DFT results

LDA predicts that SrLuSb [I4/mmm] (remark: doubtful: it includes the strain energy of another functional's geometry) has a formation energy of -0.8 eV/atom.
r²SCAN+rVV10 predicts that PbInN [P4/nmm] has a formation energy of 0.4 eV/atom.
SevenNet-l3i5 (machine-learned potential) gives Rb2MnGeS4 [I-42m] a bulk modulus of 20 GPa.
HSE06 gives Mg2NbIn [P4/mmm] an elastic constant C13 of 42.80 GPa, an elastic constant C33 of 151.7 GPa, an elastic constant C44 of 64.70 GPa, a Poisson's ratio (Hill average) of 0.213, a longitudinal speed of sound in a polycrystal of 5.491 km/s and a transverse speed of sound in a polycrystal of 3.315 km/s.
PBEsol+U predicts that CsK4CuO2S [P4/mmm] has a calculated band gap of 1.7 eV.
MACE-MPA-0 (machine-learned potential) gives InGa2N2As [Imm2] ((001) biaxial strain, ε = +0.75%) (remark: doubtful: it relaxed to a cell whose proportions differ from the given one's by over 8%) a lowest optical phonon at the zone centre (negative if imaginary) of 63.02 cm⁻¹.
r²SCAN predicts that SrO2 [Pna21] has a volume of 15 Å³/atom. As measured, SrO2 (I4/mmm) has a volume of 13.76 Å³/atom (diffraction).
SCAN+rVV10 gives CaCd2ZnTe4 [R3m] a volume of 35 Å³/atom.
Hartree-Fock predicts that AgMnInS3 [P1] has a magnetic moment of 0.0 μB/atom.
BEEF-vdW gives Ti2RuCu [Fm-3m] a bulk modulus of 164 GPa.
SevenNet-0 (machine-learned potential) gives HfSi3C4 [P-4m2] a volume of 12 Å³/atom.
HSE06 predicts that In2Ga2NSb3 [Cm] (at p = 3 GPa) has a volume of 25 Å³/atom.
PBEsol predicts that CsPbSb [P63mc] (remark: doubtful) has a mean electronic relative permittivity of 13.23, a lattice thermal conductivity along the c axis at 300 K of 0.849 W/(m K) and a long-wavelength refractive index (mean over directions) of 3.637.
rVV10 predicts that Sc2SiGeSe6 [R3] (remark: without LO-TO splitting) has a highest zone-center phonon of 428 cm-1.
HSE06 gives TiAuAl2 [P4/mmm] (remark: without LO-TO splitting) a highest zone-center phonon of 353 cm-1.
PBEsol predicts that In4BiSb3 [I4mm] (at p = 2 GPa) has a lowest optical phonon at the zone centre (negative if imaginary) of 34.22 cm⁻¹.